Mg2CdAsP (space group P-4m2, #115), 2 + 2 superlattice by PBE+D3 → mean atomic volume 20.9 Å³/atom
Ga2TeSe, ultrathin sheet by LDA → theoretical energy band gap 1.14 eV
SnGeSi2O8 (space group Pm, #6), 2 + 2 superlattice by r2SCAN → effective mass of electrons 0.35 m_0
BaSrTi2O6 (BST50) (space group Fm-3m, #225), 1 + 1 superlattice by HSE06 → theoretical energy band gap 3.18 eV; vs lab value: Ba0.5Sr0.5TiO3 (alloy, Pm-3m): optical gap 3.05 eV (film, spin-coated at 5500 rpm on Si(100), annealed 850 C, reflectance Tauc plot)
CdInAlS4, ultrathin sheet by HSE06@PBE → theoretical energy band gap 2.05 eV
MoWO6 (space group P4mm), 1 + 1 superlattice by PET-MAD-S 1.6 (machine-learned potential) → mean atomic volume 14.1 Å³/atom
InAl3As2P2 (space group Pmm2), 2 + 2 superlattice by r2SCAN → effective mass of electrons 0.33 m_0
TaS2 (tantalum disulfide), ultrathin sheet by LDA → work function Φ 6.17 eV
siderite (iron carbonate) by PBEsol → enthalpy of formation -1.21 eV/atom; vs lab value: formation enthalpy -740.6 kJ/mol (298 K)
MnCrRhCo (space group P4/mmm, #123), 2 + 2 superlattice by PET-OMat-S (machine-learned potential) → mean atomic volume 12.9 Å³/atom
InAl2As2P (space group P3m1) by PET-OMat-S (machine-learned potential) → enthalpy of formation -0.41 eV/atom
PbCdSeTe (space group R3m) by PET-OMAD-S (machine-learned potential) → enthalpy of formation -0.40 eV/atom
In2GaAlAs2P2 (space group Cm, #8), 2 + 2 superlattice by PBE0 → theoretical energy band gap 2.17 eV
CoPtNi2Cu2 (space group P3m1), 1 + 1 superlattice by PBEsol → ρ 11.75 g/cm3, mean distance to the closest neighbouring atom 2.471 Å, a-axis length 2.573 Å, lattice parameter c 12.29 Å, mean nearest-neighbour (NN) distance of cobalt for a coordination number of 12 2.516 Å, mean nearest-neighbour (NN) distance of platinum for a coordination number of 12 2.611 Å
Cd4S2TeSe (space group Pm, #6), 1 + 1 superlattice by PET-MAD-S 1.6 (machine-learned potential) → VRH shear modulus G 14.55 GPa, VRH Young's modulus 39.78 GPa, Poisson's ratio (Hill) 0.367, aggregate compressional wave velocity VP 3.630 km/s, polycrystalline shear wave velocity 1.665 km/s, Debye characteristic temperature from elastic data 182.9 K
SnGeS2 (space group Cmc21, #36) by PBEsol → enthalpy of formation -0.35 eV/atom
TaSb2 (space group C2/m) by LDA (remark: doubtful: it includes the strain energy of another functional's geometry) → enthalpy of formation -0.21 eV/atom
Pt2Pd3 (space group Immm) by PBE → mean atomic volume 15.4 Å³/atom
Si3CSn2 (space group I-4m2, #119) by PBE → near-Fermi-level density of states (DOS, window half-width ≈ 0.4 eV) 0.350 states/eV per atom
Ba2ZrTiO6 (space group Pmm2, #25) by MACE-MPA-0 (machine-learned potential) → mean atomic volume 14.5 Å³/atom
rutile HfO2 (space group P42/mnm) by PBE → theoretical energy band gap 3.98 eV; vs lab value: HfO2 (phase not stated): band gap 6.0 eV (gate dielectric)
SrZnF4 (space group P4/mmm) by r²SCAN+SOC → theoretical energy band gap 4.80 eV
MoReS2Te2 (space group Cm) by rev-vdW-DF2 → mean atomic volume 21.4 Å³/atom
ZnSnO2 (space group P4mm), 1 + 1 superlattice by PBE+D3(BJ) → ρ 5.351 g/cm3, mean distance to the closest neighbouring atom 2.076 Å, a-axis length 3.888 Å, lattice parameter c 4.436 Å, mean nearest-neighbour (NN) distance of tin for a coordination number of 4 2.238 Å, mean nearest-neighbour (NN) distance of zinc for a coordination number of 4 2.021 Å
NbMoTiVSi4 (space group Pmm2, #25), 1 + 1 superlattice by MACE-MPA-0 (machine-learned potential) → enthalpy of formation -0.31 eV/atom
BeFeCoSi (space group F-43m) by LDA → theoretical energy band gap 0.00 eV
CoI2 (cobalt(II) iodide), ultrathin sheet, two layers, parallel, I over a deeper I by HSE06 (remark: doubtful: this k-mesh is coarse for a metal) → work function Φ 5.32 eV
HfTiWMoSi4 (space group Pmm2), 1 + 1 superlattice by PET-MAD-S 1.6 (machine-learned potential) → VRH shear modulus G 67.03 GPa, VRH Young's modulus 175.4 GPa, highest Γ-point phonon frequency of the simulation cell 405.6 cm⁻¹, Poisson's ratio (Hill) 0.308, aggregate compressional wave velocity VP 5.395 km/s, polycrystalline shear wave velocity 2.839 km/s
PtSe2 (platinum diselenide), ultrathin sheet, two layers, parallel, Se over Pt by LDA → electron affinity 4.73 eV
ZrTiSi2 (space group P21/m), 2 + 2 superlattice by PBEsol → mean nearest-neighbour (NN) distance of titanium for a coordination number of 7 2.673 Å, mean nearest-neighbour (NN) distance of zirconium for a coordination number of 7 2.714 Å
tetragonal tungsten trioxide (space group P4/nmm, #129) by SevenNet-0 (machine-learned potential) → mean atomic volume 14.4 Å³/atom; vs lab value: volume 13.83 Å³/atom (diffraction)
ZrSeTe, ultrathin sheet by rSCAN → near-Fermi-level density of states (DOS, window half-width ≈ 0.2 eV) 0.192 states/eV per atom